Simulation summary

We ran r²SCAN on the (001) surface of Zr2N (P42/mnm) (4.9 Å film) and found that its work function φ is 3.4 eV.
When an As dopant on a Ge site in ordered Si1.5Ge0.5C (P3m1) (1 in 4) is calculated with PBEsol (remark: doubtful), the substitutional energy is 1.2 eV.
When the (010) surface of GeSnO4 (Cmmm) (10.0 Å film) is calculated with SevenNet-l3i5 (machine-learned potential), the surface formation energy is 1.0 J/m^2.
When a neutral Zn monovacancy in CdHgZnS3 (P3m1) (24-atom cell) is calculated with PBEsol (remark: doubtful: the moment doesn't fit the electron count, so bands are partly filled on this k-mesh), the total spin moment per cell is 0.911 μ_B and the largest local magnetic moment (spin contribution) is 0.114 μ_B.
When a neutral Mg self-interstitial in MgZn2S2Se (P3m1) (under +1.5% of biaxial strain in the (0001) plane (on the ordered crystal's own axes), 24-atom cell, from the pure elements) is calculated with PBE, the E_f is 1.5 eV.
When ordered PdSi0.25Ge0.75 (P21/m) is calculated with PET-OMat-S (machine-learned potential), the GH is 44.36 GPa, the isotropic Young's modulus in the Voigt–Reuss–Hill (VRH) scheme is 119.2 GPa and the Voigt-Reuss-Hill Poisson ratio ν_VRH is 0.343.
When Al4In2PAs5 (Pm) is calculated with r²SCAN, the effective mass of electrons is 0.32 m₀.
We ran PBE on a neutral Ga monovacancy in ordered AuAl1.25Ga0.75 (P-43m) (24-atom cell) and found that its DOS near EF (about ±0.4 eV) is 0.353 states/eV per atom.
When ordered Zr0.5Ti0.5Te2 (P2/m) is calculated with PBE+D3(BJ), the ΔHf is -0.8 eV per atom.
When ordered Si0.75Ge0.25O2 (P3) is calculated with WC (remark: doubtful: it includes the strain energy of another functional's geometry), the ΔE_mix vs. P6322 SiO2 and P6322 GeO2 is 6.396 meV/atom.
We ran PBE on a ZnSiBi2(11-20) slab (R3m) (6.8 Å film) and found that its surface formation energy is 0.2 J/m^2.
When SnZrSi2O8 (Pmmm) is calculated with r²SCAN, the V/N is 10 A^3/atom.
When a sheet of TaS2 is calculated with PBEsol, the a is 3.329 Å, the average nearest-neighbour interatomic distance is 2.460 Å, the distance between the outermost atomic planes is 3.071 Å and the S–neighbour distance averaged over the 3 closest atoms is 2.460 Å.
When a cubic AlSb(110) slab (13.1 Å film) is calculated with CHGNet 0.3.0+D3(BJ) (machine-learned potential), the surface formation energy is 0.5 J/m^2.
We ran PBE on a neutral O monovacancy in a sheet of HfO2 (36-atom cell) and found that its computed largest spacing between adjacent energy levels near the Fermi level is 3.171 eV and its computed HOMO-LUMO energy gap ΔEHL is 1.266 eV.
When Y2Lu2S5O (C2) is calculated with PBE, the effective mass of electrons is 0.88 m₀.
We ran rev-vdW-DF2 on CrTaTe4 (Pmn21) and found that its ΔHf is -0.2 eV per atom.
We ran PET-OMAD-S (machine-learned potential) on AuCuSn2 (P-3m1) and found that its ΔHf is -0.1 eV per atom.
When a Br dopant on a S site in β-HgS (F-43m) (1 in 16) is calculated with PBEsol, the substitutional energy is -0.3 eV.
When ordered Al0.5In1.5S3 (R3) is calculated with MACE-MPA-0 (machine-learned potential), the transverse elastic wave velocity in the polycrystal is 2.418 km/s and the Debye temperature from elastic wave velocities is 292.0 K.
In experiments on undoped LiBO2 (P21/c), the optical gap is 7.56 eV (vacuum-UV transmission cutoff). We ran HSE06@PBE on a Zn dopant on a B site in gamma-LiBO2 (12.5% Zn) and found that its computed largest spacing between adjacent energy levels near the Fermi level is 7.351 eV, its computed HOMO-LUMO energy gap ΔEHL is 0.762 eV, its total spin moment per cell is 1 μ_B and its largest local magnetic moment (spin contribution) is 0.120 μ_B.
We ran PBEsol on Sb substituting for Sn in ZrSnTe4 (P-3m1) (1 in 4) (remark: doubtful: it includes the strain energy of another functional's geometry) and found that its substitutional energy is 0.3 eV.
We ran LDA on an ordered Mg0.8Zn0.2O(001) slab (Immm) (7.4 Å film) and found that its IP is 4.8 eV.
When a CoPt2Ni(110) slab (Pmmm) (6.5 Å film) is calculated with PBE, the average nearest-neighbour interatomic distance is 2.603 Å, the extent of the slab's atomic coordinates along the surface normal is 4.321 Å and the minimum atomic pair distance r_min is 2.588 Å.